Calculated properties

formula, space group, case, functional, remark, enthalpy of formation [eV/atom], observed
β-Si3N4, -, -, PW91, doubtful: it includes the strain energy of another functional's geometry, -1.13, "formation enthalpy = -1.226 eV/atom (powder, 298.15 K, fluorine combustion calorimetry)"
CuPt-ordered InGaP2, -, -, MACE-MPA-0 (machine-learned potential), -, -0.30, -
CoPtSi2, #26, -, LDA, doubtful: it includes the strain energy of another functional's geometry, -0.71, -
Li4CuAg3S4, #121, -, PET-OMAD-S (machine-learned potential), -, -0.69, -
K2WBr6, #225, -, PBEsol, doubtful: it includes the strain energy of another functional's geometry, -1.14, "K2WBr6 (phase not stated): formation enthalpy = -1085 kJ/mol (single crystal, 298 K)"
Ru3Co, #12, -, LDA, doubtful: it includes the strain energy of another functional's geometry, 0.06, -
Mg2In3GaO8, R-3m, -, SevenNet-l3i5 (machine-learned potential), -, -1.92, -
SnPt3S2Se6, #10, "freestanding sheet, 1 layer", PBE+D3(BJ), -, -0.27, -
Zn2ScGa3O8, R-3m, -, PBE, -, -2.02, -
MgZn4S5, #82, -, PBEsol, -, -0.94, -
NbWS4, #8, "freestanding sheet, 1 layer", r2SCAN+rVV10, doubtful: it includes the strain energy of another functional's geometry, -1.05, -
In2Al8P5SbAs4, Cm, -, r²SCAN, -, -0.56, -
Bi3SbS3Te3, #6, -, PBE+D3, doubtful: it includes the strain energy of another functional's geometry, -0.30, -
In5GaSbPAs4, Pm, -, PBE+D3, doubtful: it includes the strain energy of another functional's geometry, -0.21, -
Pb2RuSnO6, #87, -, MACE-MPA-0 (machine-learned potential), -, -1.28, -
rock-salt MgSe, #225, -, SCAN, doubtful: it includes the strain energy of another functional's geometry, -1.43, "formation enthalpy = -272.3 kJ/mol (rocksalt, 298 K)"